Computed values

Compound  Space group  Case  Theory  Remark  Result  observed
CdGe2Br6  C2/m  on the lattice of PbGe2Br6  HSE06  -  electron band mass 0.52 m_0  -
2H-niobium disulphide  -  +0.75% uniaxial deformation along [1-100]  r2SCAN+D3(BJ)  -  calculated VBM–CBM gap 0.00 eV  unstrained NbS2 (P63/mmc): band gap 0 eV (a metal, no gap)
Ti5Fe4Au intermetallic  P4/mmm  -  TM  -  density of states N(E) averaged over approximately EF ± 0.2 eV 0.472 states/eV per atom  -
Ba3Ge2Si2  Immm  -  HSE06  -  mean atomic volume 29.3 Å^3/atom  -
V5Ga4 intermetallic  I4/mmm  -  MS-PBEl  doubtful: it includes the strain energy of another functional's geometry  ΔHf -0.22 eV atom⁻¹  -
GeH4I3N  R3  -  OFR2  -  calculated minimum direct energy gap 1.812 eV  -
BaBrHSe  P6_3mc  -  N12  -  hole effective mass (harmonic mean over directions) 1.801 m_0; VRH shear modulus G 3.71 GPa; E_VRH 10.29 GPa; second-order elastic constant C11 21.48 GPa; second-order elastic constant C12 19.33 GPa  -
Ag2CuFeO8P2  P-4  -  PET-OMat-S (machine-learned potential)  doubtful: it relaxed to a cell whose proportions differ from the given one's by over 8%  second-order elastic constant C44 17.99 GPa; polycrystalline Poisson's ratio ν (Hill average) 0.368  -
As2AuGa3Se2  P-4m2  -  rev-vdW-DF2  -  ΔHf -0.27 eV atom⁻¹  -
rhombohedral molybdenum(IV) sulfide  -  sheared by +4.5% between the [11-20] and [0001] axes  HSE06+D3  -  nearest-neighbor distance averaged over all atoms 2.379 Å; shortest S–X distance (X in the first shell) 2.379 Å; longest S bond length in the first coordination shell 2.383 Å  -
C6H4Br2O2Se  Pc  under 1 GPa pressure  MS-B86bl  doubtful  hole effective mass (harmonic mean over directions) 4.458 m_0  -
magnesium strontium oxide (MgSrO4)  C2/m  under 12 GPa pressure  HSE06  doubtful  hole effective mass (harmonic mean over directions) 1.302 m_0  -